[GGA-PBEsol] WTeMo2O12 [Cm], -1% biaxial strain in the (001) plane: volume = 13.6 Å³ per atom
[optB88-vdW] Zr2N2ClBr [Pmm2]: volume = 20.7 Å³ per atom
[GGA-PBEsol] Ni-Ag-Sn compound Ni3Ag3Sn2 [R3m], at 20 GPa: volume = 13.7 Å³ per atom
[PET-OMat-S (machine-learned potential)] ordered Zr0.75Ti0.25C [Pm-3m]: volume = 12.4 Å³ per atom
[r²SCAN+rVV10] nickel lead phosphide (NiPb3P4) [I-42m], +2% biaxial strain in the (100) plane: volume = 25.3 Å³ per atom
[MACE-MPA-0 (machine-learned potential)] InSbSTe2 [Pm]: volume = 31.5 Å³ per atom
[DFT-LDA] GeHfO4 [Cmmm]: volume = 10.8 Å³ per atom; vs experiment: GeHfO4 (I41/a): volume 10.34 Å³/atom (diffraction)
[PBE+U] Ba2NiWO6 [Fm-3m]: volume = 13.7 Å³ per atom; vs experiment: volume 13.11 Å³/atom (diffraction)